DFT results

Compound & Symmetry & Case & expt. & Functional & Remark & Result \\
\hline
rock-salt RbBr & Fm-3m & - & longitudinal speed of sound 2.587 km/s (NaCl structure, polycrystal, derived from elastic constants and density, VRH average), transverse speed of sound 1.4 km/s (at 298 K), Debye temperature 131 K (calorimetric, limit T to 0 K) & PBE & - & v_L (polycrystal) 2.535 km/s; transverse elastic wave velocity in the polycrystal 1.413 km/s; θ_D from elastic constants 133.5 K \\
RhNiAg2 & P4/mmm & - & - & WC & - & DOS within ~0.2 eV of E_F 1.305 states/eV per atom; ⟨v_F⟩ 2.790 10⁵ m/s; electron spin polarization in an energy window around E_F -50.37 %; highest spin magnetic moment among all atomic sites 0.570 μB \\
tantalum diarsenide & #139 & - & - & r2SCAN & - & electron-phonon resistivity at 300 K 17.0 uOhm cm \\
LiPtIn₂ & #225 & - & - & LDA & - & lowest optical phonon frequency at Γ (imaginary shown as negative) 117.6 cm-1 \\
β-lead(II) fluoride & - & - & volume 17.46 Å³/atom (diffraction) & RPBE & - & volume 18.8 Å³ per atom \\
fluorite calcium fluoride & - & (111) plane strained biaxially by -1% & - & PBEsol & - & hole effective mass m_h* harmonically averaged over directions 1.885 m₀; ΔE vs. the undeformed cell 1.456 meV per atom; mean in-plane normal stress in the tension-positive convention -1.374 GPa \\
In₂AlAs₃ & #119 & - & - & PET-OMAD-S (machine-learned potential) & - & volume 26.3 Å³ per atom \\
LiGa & #227 & - & - & PBE & - & ⟨v_F⟩ 6.152 10⁵ m/s \\
zinc-blende aluminum arsenide & #216 & ε_[001] = +1%, uniaxial & - & PBE+D3 & doubtful & hole effective mass m_h* harmonically averaged over directions 0.234 m₀; ΔE vs. the undeformed cell 0.514 meV per atom; axial stress under uniaxial loading (tensile positive) 0.726 GPa \\
xenotime yttrium phosphate & - & - & highest zone-centre phonon 1058 cm⁻¹ (Raman) & PBEsol & without LO-TO splitting & highest Γ-point phonon frequency 1039 cm-1 \\
ScCu2 & I4/mmm & - & - & PET-MAD-S 1.6 (machine-learned potential) & - & volume 14.9 Å³ per atom \\
YGaN₂ & #115 & - & - & GW (G0W0 from LDA) & - & computed electronic band gap 1.32 eV \\
B₄P₃N & #8 & - & - & PET-OMAD-S (machine-learned potential) & - & G_H 144.7 GPa; Young's modulus (Voigt–Reuss–Hill average) 345.9 GPa; maximum zone-centre vibrational frequency of the computational cell 890.5 cm-1; E_mix (ref. BN and BP, both P63mc) 340.0 meV per atom; VRH Poisson's ratio 0.195; H_V (empirical estimate) 21.85 GPa \\
ZrTiN & #31 & - & - & PBEsol & - & volume 13.9 Å³ per atom \\
CaAlSiH & #156 & - & - & PBEsol & - & G_H 40.89 GPa; Young's modulus (Voigt–Reuss–Hill average) 98.80 GPa; elastic stiffness coefficient c11 157.2 GPa; elastic stiffness coefficient c12 52.31 GPa; elastic stiffness coefficient c13 28.18 GPa; elastic stiffness coefficient c33 54.44 GPa \\
InScN₂ & #156 & - & - & GW (G0W0 from PBE) & - & computed smallest direct gap 2.182 eV \\